Simulation summary

Crystal, Symmetry, System, Functional, Remark, Result, experimental value
Sc₆CuAuIn₄, No. 139, -, HSE12s, -, calculated energy band gap 0.00 eV, -
NbRu₅Si₄, No. 123, -, PBEsol, -, DOS within ~0.2 eV of EF 0.389 states/eV per atom, -
ZrCu₅, No. 191, -, HISS+SOC, -, calculated energy band gap 0.00 eV, -
Ba₂Ca₃Ge, No. 166, -, r2SCAN, "doubtful: the average over energy may be far from the value at the Fermi level itself, and can even change the other way", DOS within ~0.2 eV of EF 0.842 states/eV per atom, -
Rb₂PdF₅, No. 123, (100) in-plane biaxial strain of +2.4%, PBEsol, -, DOS within ~0.2 eV of EF 0.072 states/eV per atom; strain energy 5.096 meV per atom; mean in-plane stress σ∥ (positive = tensile) 1.668 GPa, -
scheelite-type YVO₄, -, under uniaxial strain of +2% in the [001] direction, HSE06, -, calculated energy band gap 4.42 eV, unstrained YVO4 (I41/amd): band gap 3.8 eV
PdInSn, P63mc, -, PBEsol, -, lowest zone-center optical phonon frequency (negative if imaginary) 52.44 cm⁻¹; basal-plane resistivity due to electron-phonon scattering at 300 K 11.99 μΩ·cm; e-ph resistivity at 300 K (I ∥ c) 20.04 μΩ·cm; total EPC strength λ 0.490; conduction-electron mean free path at 300 K 8.749 nm, -
Ac₄N₂O₃, No. 12, -, TASK, doubtful, mh* (harmonic average over directions) 2.509 m0, -
ordered ZnS₀.₂₅Se₀.₅Te₀.₂₅, No. 25, -, HSE06, -, calculated energy band gap 2.02 eV, -
2H-YCuO2, P63/mmc, -, HSE06, -, V/N 15.3 Å^3/atom, -
γ′-Ni₃Al, No. 221, (001) in-plane biaxial strain of +1.6%, PBEsol, -, magnetic moment per atom 0.17 μB/atom, "unstrained Ni3Al (L12, Pm-3m): saturation moment per atom 0.0575 μB"
InGe2NbO8, I-4m2, -, PET-OMat-S (machine-learned potential), -, elastic constant C44 62.70 GPa; ν (Hill average) 0.333; longitudinal sound velocity vl (polycrystalline) 7.079 km/s; isotropic aggregate VS 3.541 km/s; Debye temperature ΘD from the average sound velocity 518.1 K, -
Ba₂ZnTe₂F₂, No. 115, -, HSE06, -, "calculated direct gap Eg,dir 2.399 eV", -
ordered GaTe₀.₅S₀.₅, No. 186, -, r²SCAN+D3(BJ), -, effective mass of electrons 0.21 m0, -
BrCl, No. 63, (100) in-plane biaxial strain of +0.5%, r²SCAN+D3(BJ), doubtful: it relaxed to a cell whose proportions differ from the given one's by over 8%; without LO-TO splitting, maximum zone-center phonon frequency (no LO-TO splitting) 278 cm⁻¹, -
Sc₃TaO₇, No. 20, -, SevenNet-l3i5 (machine-learned potential), -, formation energy -3.26 eV/atom, -
BaHN, No. 107, -, PBEsol, -, V/N 16.8 Å^3/atom, -
Sc₂AgGa₃, No. 25, -, HSE06, -, B0 89 GPa, -
Sr₂CuGe, No. 160, -, PBEsol, -, B0 24 GPa, -
HfZr₂Cu, No. 123, -, HSE06, -, elastic constant C13 78.73 GPa; elastic constant C33 156.1 GPa; elastic constant C44 64.89 GPa; ν (Hill average) 0.279; longitudinal sound velocity vl (polycrystalline) 4.537 km/s; isotropic aggregate VS 2.514 km/s, -
WFe₂Ni, No. 139, -, r2SCAN, -, lowest zone-center optical phonon frequency (negative if imaginary) 156.8 cm⁻¹, -
HgSn, No. 221, -, GW (G₀W₀@PBEsol), -, DOS within ~0.2 eV of EF 0.424 states/eV per atom; average band velocity magnitude at EF 13.07 10⁵ m/s, -
Sc₂InYN₄, No. 12, -, PBEsol, -, mh* (harmonic average over directions) 0.542 m0; Voigt–Reuss–Hill shear modulus 122.4 GPa; polycrystalline Young's modulus (Hill) 302.2 GPa; ν (Hill average) 0.235; longitudinal sound velocity vl (polycrystalline) 7.743 km/s, -
Zn₃AsBr₃, No. 6, -, r²SCAN+rVV10, doubtful: it includes the strain energy of another functional's geometry, formation energy -0.85 eV/atom, -
chalcopyrite MgSiAs₂, -, -, r2SCAN, -, V/N 23.4 Å^3/atom, -
AgCu2, I4/mcm, -, PBEsol, -, lowest zone-center optical phonon frequency (negative if imaginary) -83.74 cm⁻¹, -
Sc₃Pb, No. 194, -, HISS, -, calculated energy band gap 0.00 eV, -
TaPd₂Ni, No. 123, -, r2SCAN, -, lowest zone-center optical phonon frequency (negative if imaginary) 108.7 cm⁻¹, -
ordered In₀.₂Al₀.₈P₀.₈As₀.₂, No. 160, "+2% strain along the [11̄00] axis, no transverse cell relaxation", MACE-MPA-0 (machine-learned potential), -, "strain energy 4.086 meV per atom; σ (uniaxial, tension positive) 2.899 GPa", -
SrGa₂Te₄, No. 66, -, LDA, -, V/N 30.9 Å^3/atom, volume 32.54 Å³/atom (diffraction)
SO2, P42/mbc, -, r²SCAN+D3(BJ), -, V/N 13.9 Å^3/atom, "SO2 (Aea2): volume 18.45 Å³/atom (143 K, diffraction)"
CaMn₂Bi₂, No. 164, -, HSE06, not the ground state, formation energy -0.44 eV/atom, -